Q: What does AMSET without the carriers' screening of phonons (r²SCAN's bands fitted to HSE06's, with spin-orbit coupling) give for Ba₄Cu₂O₇ (No. 14)?
A: The fraction of hole scattering due to polar phonons in the pure crystal at 600 K is 97 %, the ratio of the maximum p-type power factor along the best axis to the worst-axis power factor at the same carrier concentration (AMSET, 600 K) is 2.5, the maximum p-type power factor along the best axis at 600 K from AMSET is 2.4 μW/(cm K²), the hole conductivity σ_p from AMSET (10¹⁹ holes/cm³, 600 K) is 1 S/cm and the μ_p from AMSET at 600 K and 10¹⁹ holes/cm³ is 0.0 cm²/(V s).

Task: estimate the optB86b-vdW result for HgBiP (No. 156).
Answer: magnetic moment 0.00 μ_B/atom

Task: estimate the r²SCAN+rVV10 result for IrTe6Cl3 (R-3c).
Answer: largest eigenvalue of κ_lat (r2SCAN, phonon BTE, T = 300 K) 3.08 W/(m K)

Q: What does r2SCAN meta-GGA give for CoRu3 (P-6m2)?
A: The magnetic moment is 0.41 μ_B/atom.

Q: What does r2SCAN meta-GGA give for LaPt2B (P6222)?
A: The magnetic moment is 0.00 μ_B/atom.

Q: What does r²SCAN+U+rVV10, without spin-orbit coupling, over all directions give for Ba₂TiOF₆ (No. 9)?
A: The m_e* is 4.02 m₀.

Q: What does time-dependent r²SCAN give for Al₂Ir₂O₇ (No. 119)?
A: The main EELS peak energy (TDDFT) is 30.4 eV.

Task: estimate the r2SCAN meta-GGA result for the (221) surface of A15 Mo3Si (Pm-3n).
Answer: surface energy 3.03 J/m²

Experiment gives Ta2Se (P4/nmm) a volume of 18.67 Å³/atom (diffraction).
Task: estimate the optB86b-vdW result for Ta₂Se (No. 129).
Answer: V/N 18.9 A^3/atom

Q: What does r²SCAN+U give for the (11-1) facet of ZnNiP₄O₁₂ (No. 15)?
A: The surface energy is 0.71 J/m².

Task: estimate the r2SCAN meta-GGA result for MgZn₇O₈ (No. 8).
Answer: static dielectric constant 8.5

Q: What does HSE06 hybrid DFT give for CaCd₂Te₃ (No. 9)?
A: The calculated E_gap is 2.30 eV.

When TiRhAs (Pnma) is measured, the volume is 14.88 Å³/atom (diffraction).
Q: What does r2SCAN meta-GGA give for TiRhAs (Pnma)?
A: The V/N is 14.9 A^3/atom.

Task: estimate the DD-r²SCANH with spin-orbit coupling result for SrNb₂O₄ (No. 57).
Answer: calculated E_gap 2.05 eV

Q: What does DD-r²SCANH with spin-orbit coupling give for Ga₂GeTe (No. 122)?
A: The calculated E_gap is 0.83 eV.

Q: What does HSE06 hybrid DFT give for Tb2C2Te (C2/c) (remark: 4f levels left out)?
A: The calculated E_gap is 0.00 eV.